Crystal & Space group & Case & Method & Result & observed \\
\hline
SrPbSSe & R3m & - & LDA & hole mass (harmonic mean over directions) 0.311 m_e; shear modulus (Hill average) 32.11 GPa; Young's modulus (Hill average) 81.19 GPa; elastic constant C11 96.86 GPa; elastic constant C12 29.65 GPa & - \\
tetragonal MoAlOF₂ & No. 123 & on the lattice of MoInOF2 & MS0 & density of states within about 0.2 eV of the Fermi level 0.379 states/eV per atom; spin polarisation near the Fermi level -32.63 % & - \\
Be3HgZn3S7 & R3m & - & GGA-PBEsol & mean electron mass 0.29 m_e & - \\
hexagonal GdPdGe & No. 189 & - & GGA-PBEsol & net moment 2.37 μB/atom & - \\
trigonal Hf₃PtSe₈ & No. 164 & -1.5% biaxial strain in the (0001) plane & r2SCAN+D3(BJ) & strain normal to the (0001) plane 0.945 % & - \\
monoclinic AgZn₂InSe₄ & No. 6 & - & PET-OMat-S (machine-learned potential) & bulk modulus 48 GPa & - \\
orthorhombic Au₁₂In₃Sb & No. 42 & - & r²SCAN & density 15.68 g/cm³; mean distance to the nearest neighbour 2.896 Å; lattice constant a 9.495 Å; lattice constant b 12.34 Å; lattice constant c 10.23 Å; mean distance from the In site to its 12 nearest neighbours 2.971 Å & - \\
monoclinic benzene (C₆H₆) & No. 14 & at 3 GPa & DSH & computed band gap 6.38 eV & - \\
orthorhombic PbClI & No. 62 & - & LDA & computed band gap 2.55 eV & - \\
half-Heusler YNiSb & - & - & SCAN & volume 20.7 Å³/atom & volume 20.96 Å³/atom (diffraction) \\
hexagonal Y₃Ir₂AgIn₃ & No. 189 & at 2 GPa & r²SCAN & volume 21.4 Å³/atom & - \\
trigonal GeSn₁₁ & No. 157 & +4.5% shear strain between [0001] and [1-100] & r²SCAN & density of states within about 0.4 eV of the Fermi level 0.063 states/eV per atom; energy relative to the unstrained cell 4.629 meV/atom; shear stress 0.956 GPa & - \\
trigonal BaTaSbO₆ & No. 149 & - & r²SCAN & median energy of the optical transitions 9.324 eV & - \\
FeCo6Ga3 & P21/m & - & r²SCAN & energy of formation -0.17 eV/atom & - \\
trigonal Zr₆C & No. 162 & - & HSE & elastic constant C33 201.8 GPa; elastic constant C44 60.94 GPa; Poisson's ratio (Hill average) 0.248; longitudinal speed of sound in a polycrystal 5.558 km/s; transverse speed of sound in a polycrystal 3.216 km/s; elastic Debye temperature 383.9 K & - \\
monoclinic In₃GaAl₆As₆Sb₄ & No. 5 & - & HSE & lattice constant a 5.999 Å; lattice constant b 29.99 Å; lattice constant c 5.999 Å; density 4.654 g/cm³; mean distance to the nearest neighbour 2.560 Å; β of the conventional cell 90.00 ° & - \\
hexagonal TlCoCl₃ & No. 194 & spins up-down-up-down & r²SCAN & net moment 0.00 μB/atom & - \\
tetragonal CaTaNO₂ & No. 99 & - & GGA-PBEsol & lowest optical phonon at the zone centre (negative if imaginary) 117.5 cm⁻¹; mean electronic relative permittivity 5.415; long-wavelength refractive index (mean over directions) 2.327 & - \\
orthorhombic Hf₆AlGaN₂ & No. 38 & +1.6% uniaxial strain along [001] & PET-OMat-S (machine-learned potential) & volume 16.8 Å³/atom & - \\
tetragonal Ag₃TlGa₂Te₆ & No. 82 & - & GGA-PBEsol & shear modulus (Hill average) 15.62 GPa; Young's modulus (Hill average) 42.06 GPa; elastic constant C11 59.20 GPa; elastic constant C12 39.58 GPa; elastic constant C13 39.00 GPa; elastic constant C33 57.04 GPa & - \\
tetragonal Ta₈Ru₃Zn & No. 123 & at 4 GPa & LDA & density of states within about 0.4 eV of the Fermi level 0.743 states/eV per atom & - \\
tetragonal HfPtCuIn & No. 93 & - & LDA & density of states within about 0.4 eV of the Fermi level 0.503 states/eV per atom & - \\
orthorhombic NiRuAl₃ & No. 63 & - & PET-OMat-S (machine-learned potential) & volume 13.4 Å³/atom & - \\
monoclinic GaAl₃As₂P₂ & No. 6 & -3% uniaxial strain along [010] & GFN1-xTB (tight binding) & energy relative to the unstrained cell 6.065 meV/atom; uniaxial stress, positive in tension -3.056 GPa & - \\
trigonal Mg₃Hg₃Se₄Te₂ & No. 156 & - & GGA-PBEsol & lowest optical phonon at the zone centre (negative if imaginary) 17.21 cm⁻¹ & - \\
Cs2PbZn2S4 & C2/m & -0.8% biaxial strain in the (001) plane & SCAN & mean electron mass 0.50 m_e & - \\
monoclinic Y₃ScBi₄O₁₂ & No. 6 & - & GGA-PBEsol & hole mass (harmonic mean over directions) 2.405 m_e & - \\
rhombohedral Li₂SiWO₆ & No. 148 & R-3 order with 100% unlike pairs & GGA-PBEsol & hole mass (harmonic mean over directions) 2.571 m_e; highest zone-centre vibration of the computed cell 839.2 cm⁻¹; energy relative to the R3 order 3.835 meV/atom & - \\
trigonal Ni₂CuAl₃ & No. 156 & on the lattice of Ni2AgAl3 & r²SCAN & density of states within about 0.2 eV of the Fermi level 0.457 states/eV per atom; shear modulus (Hill average) 44.25 GPa; Young's modulus (Hill average) 114.8 GPa; elastic constant C11 148.1 GPa; elastic constant C12 79.48 GPa; elastic constant C13 45.68 GPa & - \\
cubic YAgCuCd & No. 216 & - & HSE & computed band gap 0.00 eV & - \\
RuGe & C2/m & - & HSE & energy of formation -0.20 eV/atom & - \\
cubic SnTe & - & - & HSE & computed band gap 0.33 eV & band gap 0.3 eV (NaCl type) \\